formula & symmetry & system & method & remark & result & experiment \\
\hline
Ru$_8$Ga & I4/mmm, No. 139 & - & MACE-MPA-0 (machine-learned potential) & - & bulk elastic modulus 247 GPa & - \\
NdCuGa$_3$ & I4mm, No. 107 & - & DFT (PBEsol) & - & mean atomic volume 18.1 Å³/atom & volume 18.39 Å³/atom (293 K, diffraction) \\
FeCu4S5 & I-4 & - & r2SCAN meta-GGA & - & density 4.455 g cm⁻³; average nearest-neighbor distance 2.230 angstrom; cell parameter a 8.209 angstrom; unit-cell edge length c 5.203 angstrom & - \\
In$_2$AlN$_3$ & P3m1, No. 156 & - & HSE06@PBE & - & calculated energy gap 1.32 eV & - \\
Ag$_2$TeCl$_6$ & R-3, No. 148 & R-3 order with 33% unlike pairs & DFT-LDA & doubtful: it includes the strain energy of another functional's geometry & ΔE$_f$ -0.78 eV/atom & - \\
Ti$_3$Pt$_4$ & I4/mmm, No. 139 & - & PET-OMat-S (machine-learned potential) & without LO-TO splitting & highest Γ-point phonon frequency 261 cm⁻¹ & - \\
IrSn$_2$ & Fm-3m, No. 225 & +0.8% biaxial strain in the (001) plane & BLYP & - & DOS within ~0.2 eV of E$_F$ 0.491 states/eV per atom; Fermi velocity averaged over the Fermi surface 6.753 10⁵ m/s; strain energy per atom 1.315 meV atom⁻¹; mean biaxial stress (tension positive) 1.108 GPa & - \\
CoCu & Pm-3m & at 10 GPa & r2SCAN+rVV10 & - & net magnetization 0.85 μB per atom & - \\
C4HN5 & P21/c & - & optPBE-vdW & - & harmonic mean of the directional hole effective masses 5.709 m_0 & - \\
WNi$_8$ & I4/mmm, No. 139 & - & r2SCAN meta-GGA & - & cell parameter a 7.461 angstrom; unit-cell edge length c 3.535 angstrom; density 11.03 g cm⁻³; average nearest-neighbor distance 2.480 angstrom; d$_{min}$(W–first shell) 2.494 angstrom; d$_{max}$ from W to its first coordination shell 2.497 angstrom & - \\
Mn$_4$Fe$_3$Ni & I4/mmm, No. 139 & - & MACE-MPA-0 (machine-learned potential) & - & isotropic shear modulus μ (Hill approximation) 81.36 GPa; VRH Young's modulus 199.7 GPa; elastic stiffness constant C$_{11}$ 276.1 GPa; elastic stiffness constant C$_{12}$ -8.27 GPa; elastic stiffness constant C$_{13}$ 99.29 GPa; elastic stiffness constant C$_{33}$ 165.5 GPa & - \\
HfZr$_2$SiC$_4$ & P3m1, No. 156 & at 5 GPa & HSE06 hybrid DFT & - & calculated energy gap 1.36 eV & - \\
ScPt$_2$Zn & Fm-3m, No. 225 & - & HSE06 hybrid DFT & - & DOS within ~0.2 eV of E$_F$ 0.387 states/eV per atom; Fermi velocity averaged over the Fermi surface 8.955 10⁵ m/s & - \\
Ca$_2$Ni$_3$CuGaSi & P3m1, No. 156 & - & r2SCAN meta-GGA & - & ΔE$_f$ -0.41 eV/atom & - \\
RuP & Immm & - & r2SCAN+SOC & - & mean atomic volume 13.6 Å³/atom & - \\
ordered Ba$_{0.5}$Ca$_{0.5}$CoSi & P4mm, No. 99 & - & r2SCAN meta-GGA & - & ΔE$_f$ -0.45 eV/atom & - \\